Computed values

Formula	Symmetry	Functional	Compression modulus [GPa]	lab value
ordered CrMn2Ge0.5Si0.5C	#38	DFT (r2SCAN)	138	-
TlFeI3	#62	r2SCAN+U+rVV10	24	-
Ni2P2O7	#162	r2SCAN+U	137	-
CsCu2F6	#141	r2SCAN+rVV10	72	-
BaAcGe3	#122	DFT (r2SCAN)	48	-
AcNbO4	#13	DFT (r2SCAN)	130	-
Mn2TiGa	Fm-3m	DFT (r2SCAN)	86	-
Ti3Ta2NbMn6Ge5Si	Amm2	DFT (r2SCAN)	141	-
CuMg3Ni2O6	#8	r2SCAN+U	179	-
αII-VO(PO4)	-	r2SCAN+rVV10	56	-
NbCr4Al7	#123	DFT (r2SCAN)	116	-
Fe5Pt2	#166	DFT (r2SCAN)	197	-
Mn3Ni4Ge	#123	DFT (r2SCAN)	158	-
AgMo6Te6	#12	r2SCAN+rVV10	38	-
SiBCP	#160	DFT (r2SCAN)	191	-
BeSc2SiN4	P21	DFT (r2SCAN)	173	-
BiPt3O4	#223	DFT (r2SCAN)	203	-
Al2V3SiO8	#38	r2SCAN+U	206	-
CsMgCl3·6H2O	#15	DFT (r2SCAN)	18	-
Nb4V3Mn11	#123	DFT (r2SCAN)	110	-
Cu3Cr2F17	#13	r2SCAN+U+rVV10	38	-
Mo(NH3)F6	#8	r2SCAN+rVV10	18	-
CuAl2-type FeGe2	-	DFT (r2SCAN)	117	-
Cu3O2F2	P21/c	r2SCAN+U+rVV10	118	-
MnFe3F10	#12	r2SCAN+U	70	-
LiAg2F6	#150	DFT (r2SCAN)	56	-
Zn11Fe2O14	#10	r2SCAN+U	156	-
Hf4NbC5	R-3m	DFT (r2SCAN)	259	-
Ni4Pd3Cu	#166	DFT (r2SCAN)	176	-
LiCdBi	#216	r2SCAN+rVV10	39	-
CuCrO2	#166	r2SCAN+U+rVV10	174	bulk modulus = 156 GPa (3-layer polytype, powder, synchrotron XRD in diamond anvil cell)
Cr3CoNiSiC	#216	DFT (r2SCAN)	191	-